DFT results

[DFT (r2SCAN)] cubic NNi4: density = 8.16 g/cm³, energy above competing phases = 90 meV/atom, states at Fermi level = 0.89 per eV per atom
[DFT (r2SCAN)] Y2Au2In [P4/mbm]: density = 9.74 g/cm³, energy above competing phases = -9 meV/atom, cohesive energy = 4.41 eV/atom, states at Fermi level = 0.63 per eV per atom
[DFT (r2SCAN)] monoclinic BaGaN3TaY [P2_1/m, No. 11]: net moment = 0.00 μB/atom
[DFT (r2SCAN)] orthorhombic AlCo6Mn5 [Cmmm, No. 65]: density = 7.95 g/cm³, energy above competing phases = 50 meV/atom, cohesive energy = 4.20 eV/atom, states at Fermi level = 0.58 per eV per atom
[hybrid DFT (HSE06)] triclinic Bi3O7V [P-1, No. 2]: computed band gap = 3.84 eV
[DFT (r2SCAN)] Ca2ZnGe2O7 [P-421m]: volume = 13.6 Å³/atom; vs measured: volume 13.66 Å³/atom (diffraction)
[DFT (r2SCAN)] orthorhombic NaS2Se2SnSr4 [Pmmn, No. 59], neutral Se monovacancy (VSe), μ_Se at the Se-rich limit: defect formation energy = 4.94 eV
[r²SCAN+U ΔSCF, scaled to measurement] rhombohedral KLuO2 [R-3m, No. 166]: estimated energy of Ce³⁺'s lowest 4f-5d absorption = 2.26 eV
[r²SCAN+rVV10] cubic AgK2S3Sb [P2_13, No. 198]: energy of formation = -0.85 eV/atom
[r²SCAN+rVV10] Zn2InAl3Se8 [P-4]: density = 4.64 g/cm³, energy above competing phases = 3 meV/atom, cohesive energy = 3.69 eV/atom
[DFT (r2SCAN)] MnO [P42/mnm]: volume = 13.5 Å³/atom; vs measured: MnO (Fm-3m): volume 10.98 Å³/atom (diffraction)
[hybrid DFT (HSE06)] triclinic In2Li9N5 [P-1, No. 2]: computed least direct gap = 2.29 eV
[a fit to the RPA's screening (on r²SCAN's bands)] monoclinic AgKS2SeZr [P2_1/m, No. 11]: inverse range of the screening = 1.25 Å⁻¹
[HSEsol] monoclinic Ge5S4Se [C2/m, No. 12]: density = 4.85 g/cm³, energy above competing phases = 119 meV/atom
[DFT (r2SCAN)] tetragonal AlFe5Ga2 [I4/mmm, No. 139]: net moment = 1.52 μB/atom
[hybrid DFT (HSE06)] orthorhombic CaF2H4N2Zn [Cmcm, No. 63]: energy of formation = -1.35 eV/atom
[r²SCAN+rVV10] Sn5O6 [P2/c]: bulk modulus = 38 GPa
[r²SCAN+rVV10] (112) tetragonal AgHgTh4 surface [I422, No. 97]: work function = 3.52 eV
[r²SCAN+rVV10] orthorhombic LiO3TlZn [C222_1, No. 20]: bulk modulus = 83 GPa
[DFT (r2SCAN)] monoclinic Al2CuNaS4 [Pc, No. 7]: bulk modulus = 63 GPa
[r²SCAN+rVV10] orthorhombic Cs7SbTe2 [Immm, No. 71]: shear modulus = 5 GPa, Young's modulus = 13 GPa
[DFT (r2SCAN)] NiRhP6 [C2/m]: net moment = 0.03 μB/atom
[G0W0 with spin-orbit coupling] monoclinic Bi3S6Sb [Pm, No. 6]: computed band gap = 1.26 eV
[r²SCAN+U (on a learned potential's structures, which DFT didn't relax again where its forces were small, with any size correction from that potential's own relaxations)] orthorhombic CuO2Pb [Imma, No. 74], ion: O, by: vacancy, directions: 1 (remark: here with no correction for the supercell's size): migration barrier for O by vacancies along the easiest path = 0.90 eV